DFT results

At the MACE-MPA-0+D3(BJ) (machine-learned potential) level, Ba3 O5 Sn1 (space group I4/mcm) shows a volume of 18.7 Å³ per atom.
At the DFT (PBEsol) level, the (10-10) surface plane of Be2 Mn1 (space group P6_3/mmc) (10.7 Å thick) (remark: doubtful) shows a mean distance to the nearest neighbour of 2.109 Å, a distance between the film's outermost nuclei of 9.711 Å and a shortest distance between two atoms of 1.949 Å.
According to DFT (PBE), the (11-20) surface plane of rhombohedral LaOF (6.0 Å thick) has an electron affinity of 1.15 eV.
According to PBE0+D3(BJ), Ag2 Cl5 Na3 (space group Immm) has a calculated band gap of 4.20 eV.
According to DFT (PBE), a neutral carbon vacancy defect (VC) (site 1 of 3) in C3 Ge1 Si8 (space group P3m1) (36 atoms/cell) has a density of states within about 0.4 eV of the Fermi level of 0.211 states/eV per atom.
According to DFT (PBEsol), Ag1 Al2 F8 Tl1 (space group I4/mmm) has a density of 5.351 g/cm³, a mean distance to the nearest neighbour of 1.973 Å, a lattice constant a of 5.088 Å, a lattice constant c of 12.43 Å, a mean distance from Tl to its 8 nearest neighbours of 2.863 Å and a mean distance from Ag to its 8 nearest neighbours of 2.863 Å.
According to DFT (PBEsol), Ca1 O6 Pb1 Zr2 (space group Pmm2) (remark: doubtful) has a density of 6.146 g/cm³ and a lattice constant c of 4.289 Å.
According to MACE-MPA-0 (machine-learned potential), O4 Ti1 V1 (space group P-42_1m) has a bulk modulus of 196 GPa.
At the DFT (PBEsol) level, indium at the silicon position (InSi) (next to 8 Mo and 2 Si) in tetragonal Mo5Si3 (16.7% In substitution) shows a lattice constant a of 9.750 Å, a lattice constant c of 4.939 Å, a mean distance from the doped site to its 10 nearest neighbours of 2.676 Å and a change in volume per atom of 4.335 %.
At the DFT (PBE) level, Ba2 Hf1 O6 Zr1 (space group P4/mmm) shows a lattice constant a of 4.218 Å and a lattice constant c of 8.439 Å.
According to DFT (PBE), Ba1 Pt1 Sb1 (space group P-6m2) has a formation energy of -0.94 eV per atom.
According to PBE+U, Co1 Li1 O2 (space group P4/mmm) has a net magnetic moment of 0.92 μB per atom.
At the MACE-MPA-0 (machine-learned potential) level, arsenic at the silicon position (AsSi) (next to 6 Co, 1 Rh and 6 Si) in Co3 Rh1 Si4 (space group R3) (sublattice concentration 1/16) shows a substitution energy of 1.25 eV.
At the PBE+D3(BJ) level, a sheet of 2H-SnS2 (space group P-3m1) (3 layers) shows a cleavage energy of 0.33 J/m².
According to DFT (PBE), diamond (C) has a lattice constant a of 3.568 Å. Experiment gives C (Fd-3m) a = 3.567 Å (diamond, 300 K).
According to DFT (PBEsol), Cu has a volume of 11.3 Å³ per atom. When it is measured, the volume is 11.83 Å³/atom (diffraction).
According to r2SCAN meta-GGA, C1 Ge3 Si4 Sn2 (space group Cm) has a mean distance from Ge to its 4 nearest neighbours of 2.371 Å and a mean distance from C to its 4 nearest neighbours of 2.147 Å.
According to MACE-MPA-0 (machine-learned potential), Mn2Fe3 (space group C2/m) has a lowest optical phonon at the zone centre (negative if imaginary) of 140.9 cm⁻¹.
According to DFT (PBEsol), the (010) surface plane of Al4 Ta1 Ti1 (space group Amm2) (5.9 Å thick) (remark: doubtful: it includes the strain energy of another functional's geometry) has a surface energy of 2.07 J/m².
At the DFT-LDA level, the (100) surface plane of As1 In1 Pd2 (space group Pmn2_1) (3.5 Å thick) shows a work function of 4.51 eV.
According to DFT (PBE), a (110) film of Al1 Fe3 (ca. 8 Å thick) has a work function of 4.72 eV.
At the rVV10 level, a neutral molybdenum vacancy defect (Va_{Mo}) (site 1 of 2) in Mo2 Se1 Te7 V2 (space group P3m1) (36-atom simulation cell, with respect to the elemental phases) shows a formation energy of 3.03 eV.
At the DFT (PBE) level, the (100) surface plane of La1 Sb1 Sc1 (space group I4/mmm) (6.7 Å thick) (remark: doubtful: it includes the strain energy of another functional's geometry) shows a surface energy of 1.02 J/m².
At the rSCAN level, phosphorus at the selenium position (PSe) (site 2 of 3) in Se6 Sn2 Ti1 (space group P-3m1) (16.7% P substitution) shows a calculated gap between filled and empty levels of 0.000 eV.
At the DFT (PBEsol) level, Ge3 N8 Si3 (space group C2) shows an energy of mixing from Ge3N4 and Si3N4 in the I-43d structure of 0.799 meV/atom.
At the DFT (PBEsol) level, Ga2 In4 P3 Sb3 (space group Pmm2) shows a bulk modulus of 56 GPa.
According to r2SCAN meta-GGA, nitrogen at the oxygen position (NO) (site 3 of 5) in O9 Sc4 Y2 (space group R3) (11.1% N substitution) has a net spin moment of the cell of 1 μB and a largest spin moment on one atom of 0.669 μB.
At the DFT (PBEsol) level, the (100) surface of BiYO2Te (space group I4mm) (5.8 Å film) shows a calculated band gap of 0.00 eV.
According to HSE06 hybrid DFT, a (110) film of ZnSe (about 12 Å thick) has an ionization potential of 6.35 eV.
At the DFT (PBE) level, a neutral silicon vacancy defect (VSi) in Mg2 N4 Si1 Sn1 (space group I-4) (32 atoms/cell) shows a mean outward shift of the defect site's first shell of neighbours of 0.374 Å and a largest shift of a host atom of 0.378 Å.
According to DFT (PBEsol), a neutral Ti vacancy in cubic SrTiO3 (space group Pm-3m) (35-atom cell) has a mean outward shift of the defect site's first shell of neighbours of 0.124 Å and a largest shift of a host atom of 0.207 Å.
According to r2SCAN meta-GGA, the (010) surface plane of Cd3 Mg1 O4 (space group Amm2) (8.6 Å thick) has a mean distance to the nearest neighbour of 2.031 Å, a distance between the film's outermost nuclei of 7.305 Å and a shortest distance between two atoms of 1.926 Å.